Computed values

With r2SCAN meta-GGA, we obtain for Mo2FeB2 (P4/mbm) (+0.8% biaxial strain parallel to (110)) a lattice parameter along the a axis of 5.782 Å, a unit cell dimension c of 3.168 Å, a mass density of 8.446 g cm⁻³, a mean nearest-neighbour (NN) spacing of 2.131 Å, a shortest Mo nearest-neighbour distance of 2.328 Å and a maximum first-shell bond length around molybdenum of 2.344 Å. Measurements on unstrained Mo2FeB2 (P4/mbm) find a = 5.807, c = 3.142 Å (powder) and a density of 8.441 g/cm³.
With r2SCAN+D3(BJ), we obtain for TaSe5 (Cmcm) a lattice parameter along the a axis of 3.517 Å, a unit-cell edge length b of 13.45 Å, a unit cell dimension c of 12.54 Å, a mass density of 6.446 g cm⁻³, a mean nearest-neighbour (NN) spacing of 2.521 Å and a shortest Se nearest-neighbour distance of 2.332 Å.
Calculations on Ti2Cu3 (Cmcm) with r2SCAN meta-GGA yield a lattice parameter along the a axis of 13.76 Å, a unit-cell edge length b of 4.549 Å, a unit cell dimension c of 4.350 Å, a mass density of 6.986 g cm⁻³, a mean nearest-neighbour (NN) spacing of 2.577 Å and a shortest Cu nearest-neighbour distance of 2.557 Å.
With r2SCAN meta-GGA, we obtain for Co3Ga (Fm-3m) a lattice parameter along the a axis of 5.673 Å, a mass density of 8.967 g cm⁻³ and a mean nearest-neighbour (NN) spacing of 2.457 Å.